{"compound": "Li2UO4", "space_group": "I4/mmm", "method": "rVV10+U", "volume [Å³ per atom]": 14, "measured": "Li2UO4 (Pnma): volume = 11.73 Å³/atom (diffraction)"}